Computed values

Task: estimate the PBE result for AgBiS2 (silver bismuth sulfide) [No. 166] (P-3m1 symmetry prior to optimization) (remark: doubtful: it includes the strain energy of another functional's geometry).
Answer: ΔE (vs. R-3m phase) 0.21 meV atom⁻¹

Task: estimate the r²SCAN result for ordered In0.25Al0.75N [No. 8] (uniaxial [010] strain of -3%).
Answer: distance from nitrogen to the furthest atom in its first coordination sphere 2.115 Å and mean transverse normal strain 0.726 %

Q: What does PBE give for ordered Zr0.5Ti0.5C [No. 123]?
A: The a is 3.219 Å, the lattice constant c is 4.532 Å, the mass per unit volume is 5.768 g cm⁻³ and the mean nearest-neighbour (NN) spacing is 2.266 Å.

Q: What does LDA give for a two-dimensional crystal of ordered WS1.5Se0.5 (remark: doubtful)?
A: The IP is 5.58 eV.

Task: estimate the PET-OMat-S (machine-learned potential) result for the V-Rh-Sn compound VRh2Sn [No. 139] ((001) plane strained biaxially by +1%, remaining dimensions unchanged).
Answer: energy relative to the unstrained structure 3.860 meV atom⁻¹ and average in-plane normal stress (+ tensile, − compressive) 3.887 GPa

Task: estimate the AM05 result for Mn2SbCl [No. 156] (lattice fixed to that of Mn2AsCl).
Answer: computed bandgap energy 0.00 eV

Q: What does PBEsol+SOC give for TiMo2VTe8 (titanium molybdenum vanadium telluride) [No. 6] ((001)-plane biaxial strain: -3.6%)?
A: The near-Fermi-level density of states (DOS, window half-width ≈ 0.4 eV) is 0.528 states/eV per atom.

Task: estimate the PBEsol result for Ba2RuTaO6 [Fm-3m].
Answer: V/N 13.0 Å^3/atom

Task: estimate the WC result for the In-La compound InLa [No. 221] (lattice fixed to that of ThLa).
Answer: near-Fermi-level density of states (DOS, window half-width ≈ 0.2 eV) 0.714 states/eV per atom and average electron speed at the Fermi level 3.607 10⁵ m/s

Task: estimate the PET-OMAD-S (machine-learned potential) result for Zn2Cd4S5Te [No. 156] (at 2 GPa).
Answer: V/N 23.5 Å^3/atom

Task: estimate the LDA result for Hf2TiN3 (hafnium titanium nitride) [No. 15] (remark: doubtful: it includes the strain energy of another functional's geometry).
Answer: E − E(Immm ordering) -1.001 meV atom⁻¹

Task: estimate the PBEsol result for EuTe [Fm-3m].
Answer: mass per unit volume 7.178 g cm⁻³, mean nearest-neighbour (NN) spacing 3.186 Å, a 6.372 Å and average Te-site bond length (6 nearest neighbors) 3.186 Å
Measurements on it find a density of 6.48 g/cm³ and a = 6.598 Å.